Calculated properties

Experiment gives MgMo2O7 (P21/c) a volume of 15.68 Å³/atom (diffraction). Within r2SCAN, MgMo2O7 (Pa-3) is found to have an average volume per atom of 17.8 Å3/atom.
In experiments on YAl2Si2 (P-3m1), the volume is 20.06 Å³/atom (diffraction). Within r2SCAN, trigonal YAl$_{2}$Si$_{2}$ (P-3m1) is found to have an average volume per atom of 20.0 Å3/atom.
orthorhombic HfZr$_{3}$O$_{6}$ (Cmm2) was studied in r2SCAN, where its average volume per atom equals 11.2 Å3/atom.
rhombohedral Be$_{12}$BC$_{7}$ (R-3) was studied in r2SCAN, where its average volume per atom equals 6.8 Å3/atom.
Within r²SCANh, orthorhombic Ca$_{15}$PoS$_{14}$ (Immm) is found to have an average volume per atom of 23.8 Å3/atom.
rhombohedral Ra$_{9}$Pd$_{6}$O$_{2}$ (R-3) was studied in r2SCAN, where its average volume per atom equals 33.4 Å3/atom.
tetragonal HfTi$_{3}$Si$_{4}$O$_{16}$ (P-4m2) was studied in r2SCAN, where its average volume per atom equals 10.0 Å3/atom.
AlVO4 (R-3) was studied in r2SCAN, where its average volume per atom equals 12.1 Å3/atom.
Within r2SCAN, orthorhombic Ti$_{16}$B$_{16}$H (Pmm2) (treated as non-magnetic) is found to have an average volume per atom of 10.3 Å3/atom.
Within r2SCAN, tetragonal SrGeN$_{2}$ (I-42d) is found to have an average volume per atom of 14.3 Å3/atom.
monoclinic CaSc$_{4}$O$_{6}$ (C2/m) was studied in r2SCAN, where its average volume per atom equals 11.6 Å3/atom.
Within r2SCAN, tetragonal Ti$_{2}$TaSi$_{2}$ (P4/mbm) is found to have an average volume per atom of 15.2 Å3/atom.
As measured, Ti2Co (Fd-3m) has a volume of 12.70 Å³/atom (diffraction). Within r2SCAN, tetragonal Ti$_{2}$Co (I4/mmm) is found to have an average volume per atom of 14.4 Å3/atom.
tetragonal NiPt$_{2}$Zn (P4/mmm) was studied in r2SCAN, where its average volume per atom equals 13.6 Å3/atom.
Within HSE06, orthorhombic Mg$_{6}$PtO$_{8}$ (Cmcm) is found to have an average volume per atom of 10.0 Å3/atom.
hexagonal Ga$_{2}$SeS (P6$_{3}$mc) was studied in r2SCAN, where its average volume per atom equals 24.1 Å3/atom.
Within r²SCAN+rVV10, Fe3Se7 (C2/c) is found to have an average volume per atom of 17.2 Å3/atom.
In the lab, PtSn4 (Ccce) shows a volume of 23.39 Å³/atom (diffraction). Within r2SCAN, trigonal PtSn$_{4}$ (P3$_{1}$21) is found to have an average volume per atom of 24.3 Å3/atom.
tetragonal CsPtGa$_{4}$Sn$_{2}$ (P4/mmm) was studied in r2SCAN, where its average volume per atom equals 26.4 Å3/atom.
Within r2SCAN, monoclinic Cs$_{2}$SnTe$_{3}$ (C2/m) is found to have an average volume per atom of 49.5 Å3/atom.
Within r2SCAN, orthorhombic manganese disilicide (Fddd) is found to have an average volume per atom of 11.6 Å3/atom.
monoclinic FeNi$_{3}$Ge$_{4}$ (Pm) was studied in r2SCAN, where its average volume per atom equals 13.4 Å3/atom.
Ba2La5As3S4 (R-3m) was studied in r2SCAN, where its average volume per atom equals 29.3 Å3/atom.
In the lab, MgGeO3 (C2/c) shows a volume of 10.88 Å³/atom (293 K, diffraction). Within HSE06, clinopyroxene magnesium metagermanate (C2/c) is found to have an average volume per atom of 10.9 Å3/atom.